{"compound": "CsVO3", "space_group": "Pbcm", "method": "r2SCAN meta-GGA", "K/G": 1.86, "longitudinal acoustic velocity [km s⁻¹]": 3.26, "sound velocity v_T (shear mode) [km s⁻¹]": 1.82, "Debye sound velocity v_D [km s⁻¹]": 2.03, "θ_D [K]": 225, "κ_ph,min [W m⁻¹ K⁻¹]": 0.53}
{"compound": "Mg3Rh3CuZn2", "space_group": "P-62m", "method": "r2SCAN meta-GGA", "hyperbolic bandwidth [eV]": 0.00, "average interband ε₂ between 800 and 2500 nm": 31}
{"compound": "Au2SnP2", "space_group": "Cmcm", "method": "r2SCAN meta-GGA", "unscreened intraband plasma energy [eV]": 5.15, "minimum unscreened ħω_p over polarizations [eV]": 4.97, "lowest plasmon energy [eV]": 14.43, "solar absorptivity of the opaque material [%]": 41, "VLT (10 nm film) [%]": 29, "hyperbolic bandwidth [eV]": 0.00}
{"compound": "PtAuZn2", "space_group": "Pmmm", "method": "r2SCAN meta-GGA", "Pt 5d orbital occupancy per atom": 9.3, "barycentre of the filled part of the Pt 5d band referenced to the Fermi energy [eV]": -3.67, "Au 5d orbital occupancy per atom": 9.7, "barycentre of the filled part of the Au 5d band referenced to the Fermi energy [eV]": -5.37, "Zn 3d orbital occupancy per atom": 10, "barycentre of the filled part of the Zn 3d band referenced to the Fermi energy [eV]": -7.85}
{"compound": "moncheite (PtTe2)", "method": "HSE06 hybrid DFT", "calculated band gap E_g [eV]": 0.00, "measured": "PtTe2 (layered 1T, P-3m1): band gap = 0.5 eV (monolayer, scanning tunneling spectroscopy)"}
{"compound": "BiMnSe2Br", "space_group": "C2/m", "method": "r2SCAN+rVV10 shifted to the HSE06 gap", "zero-frequency electronic refractive index": 3.01, "ε_∞": 9.06, "optical constant n at 589 nm": 3.49, "long-wavelength Δn": 0.341, "birefringence at a wavelength of 589 nm": 0.555, "photon energy at which the direct absorption coefficient reaches 1 μm⁻¹ [eV]": 2.30}
{"compound": "Ba3Mn2ScO9", "space_group": "P-3m1", "method": "r2SCAN+U", "saturation magnetization [T]": 0.43, "spin polarization at E_F [%]": -100}
{"compound": "BaPd5As3", "space_group": "Cmcm", "method": "r2SCAN meta-GGA", "unscreened intraband plasma energy [eV]": 2.47, "minimum unscreened ħω_p over polarizations [eV]": 2.05, "lowest plasmon energy [eV]": 12.41, "quasi-static Q_LSPR (−ε_1/ε_2) at 633 nm": 0.18, "solar absorptivity of the opaque material [%]": 44, "VLT (10 nm film) [%]": 31}